First-principles data

With PBE, we obtain for tetragonal Zn4Sb2S (P4/mmm, tetragonal) a volume of 23.5 Å³/atom.
With rev-vdW-DF2, we obtain for 1T-hafnium diselenide (P-3m1, trigonal) (-1.5% biaxial strain parallel to (0001)) a lowest zone-center optical phonon frequency (negative if imaginary) of 97.27 1/cm.
With HSE06@PBE, we obtain for Mg2HgZn3Te6 (P3m1) a calculated bandgap of 1.35 eV.
With PET-OMat-S (machine-learned potential), we obtain for rhombohedral Ga2CS (R3m, rhombohedral) an elastic constant C44 of 36.87 GPa.
With PET-OMAD-S (machine-learned potential), we obtain for rhombohedral Sn2Bi2Te5 (R3m, rhombohedral) (remark: doubtful: it includes the strain energy of another functional's geometry) an enthalpy of formation of -0.23 eV/atom.
With r2SCAN, we obtain for L21 LaAg2In (-1.5% biaxial strain parallel to (110)) a calculated density of 8.458 g cm⁻³, a mean nearest-neighbour (NN) spacing of 3.057 Å, a d_min(In–first shell) of 3.043 Å, a longest In–X distance (X = first-shell neighbor) of 3.168 Å and a lattice strain perpendicular to the (110) planes of 1.770 %.
Calculations on orthorhombic ordered W0.6Mo0.4Si2 (Fmmm, orthorhombic) (+4.5% [100] uniaxial strain) with PET-MAD-S 1.6 (machine-learned potential) yield a volume of 13.8 Å³/atom.
Measurements on MgS (Fm-3m) find a volume of 17.61 Å³/atom (diffraction). With PET-OMAD-S (machine-learned potential), we obtain for rock-salt magnesium sulfide a volume of 17.4 Å³/atom.
Calculations on orthorhombic Pb3Sn3STe5 (Pmmm, orthorhombic) (+0.75% [001] uniaxial strain) with PBE yield a volume of 33.0 Å³/atom.
With MACE-MPA-0 (machine-learned potential), we obtain for cubic LiPb2ReO6 (Fm-3m, cubic) (remark: without LO-TO splitting) a highest-frequency Γ mode without LO–TO splitting of 795 1/cm.
With PBEsol, we obtain for double perovskite Cs2CuInBr6 a calculated bandgap of 0.00 eV.
Calculations on monoclinic Bi2ZrWO8 (C2, monoclinic) (-2.4% biaxial strain parallel to (010)) with PBEsol yield a volume of 12.9 Å³/atom.
Calculations on orthorhombic BaSrMn2O5 (Pmc21, orthorhombic) (ferromagnetic (010) planes stacked antiferromagnetically) with HSE06 yield a calculated Eg (direct) of 2.349 eV and a maximum spin magnetic moment on a single atom of 3.631 μ_B.
Calculations on CoNi3Sn8 (P4/mmm) with LDA yield a density of states within about 0.4 eV of the Fermi energy of 0.412 states/eV per atom.
Calculations on rhombohedral ordered Na0.5Li0.5BiO3 (R3, rhombohedral) with LDA yield an enthalpy of formation of -1.35 eV/atom.
Calculations on Ta4Ge3C (Pm) with PBE yield a calculated density of 12.04 g cm⁻³, a mean nearest-neighbour (NN) spacing of 2.367 Å, an a of 7.091 Å, a length of lattice vector b of 2.927 Å, a c-axis lattice parameter of 7.145 Å and an angle between the a and c axes of the conventional cell of 117.5 °.
Experimentally, unstrained LaNi2 (Fd-3m) has a volume of 16.29 Å³/atom (diffraction). With MACE-MPA-0 (machine-learned potential), we obtain for C15 LaNi2 (Fd-3m, cubic) (+1% biaxial strain parallel to (111)) a volume of 16.7 Å³/atom.
Calculations on tetragonal RbK2Mn2F7 (I4/mmm, tetragonal) (under biaxial strain of +1.5% in the (001) plane, other dimensions fixed) with PBE (remark: not the ground state) yield an effective mass of electrons of 0.52 m_0.
With rSCAN, we obtain for rhombohedral KYS2 (R-3m, rhombohedral) an effective mass of electrons of 0.57 m_0.
Calculations on orthorhombic germanium monoxide (GeO) (Cmc21, orthorhombic) (at 1 GPa) with HSE06 yield a calculated bandgap of 2.65 eV.
With PW91, we obtain for wurtzite CdSe (P63mc) a lowest zone-center optical phonon frequency (negative if imaginary) of 33.33 1/cm.
With r2SCAN+rVV10, we obtain for trigonal Ti4Al2CN (P-3m1, trigonal) a density of states at the Fermi energy of 0.482 states/eV per atom.
With r2SCAN+rVV10, we obtain for orthorhombic Y3BiO4Se2 (Amm2, orthorhombic) (+0.5% biaxial strain parallel to (010)) a volume of 17.7 Å³/atom.
Experiment gives Mn (I-43m) a volume of 12.21 Å³/atom (298 K, diffraction). With AM05, we obtain for cubic manganese (Mn) (Fm-3m, cubic) (remark: doubtful) a volume of 10.3 Å³/atom.
Calculations on WMo3Te8 (Pmm2) (+1% uniaxial strain along [001]) with rev-vdW-DF2 yield a calculated Eg (direct) of 0.821 eV.
Experiment gives CdS (P63mc) a size of the birefringence of 0.018 (single crystal, at 650 nm). With PBE+D3(BJ), we obtain for zinc-blende cadmium sulfide a birefringence (ne − no) of 0.000.
Calculations on tetragonal ordered Sc0.25Ga0.5Al0.25N (P-42m, tetragonal) with PBEsol yield a volume of 11.8 Å³/atom.
With PBEsol, we obtain for orthorhombic In2GaSb2Bi (Imm2, orthorhombic) (remark: without LO-TO splitting) a highest-frequency Γ mode without LO–TO splitting of 192 1/cm.
Calculations on tetragonal LiPt6Mg (P4/mmm, tetragonal) with PET-OMAD-S (machine-learned potential) yield an elastic constant C44 of 111.0 GPa.
With LDA, we obtain for hexagonal Cr2Nb3N5 (P-6m2, hexagonal) an enthalpy of formation of -1.21 eV/atom.
With PBEsol, we obtain for ReMoO6 (P4/mmm) (+2% biaxial strain in the (001) plane) (remark: doubtful) an E(ε) − E(0) of 20.24 meV per atom.
Calculations on trigonal GaAl2P2As (P3m1, trigonal) with PBE yield an a of 3.946 Å, a c-axis lattice parameter of 9.673 Å, a calculated density of 3.317 g cm⁻³ and a mean nearest-neighbour (NN) spacing of 2.398 Å.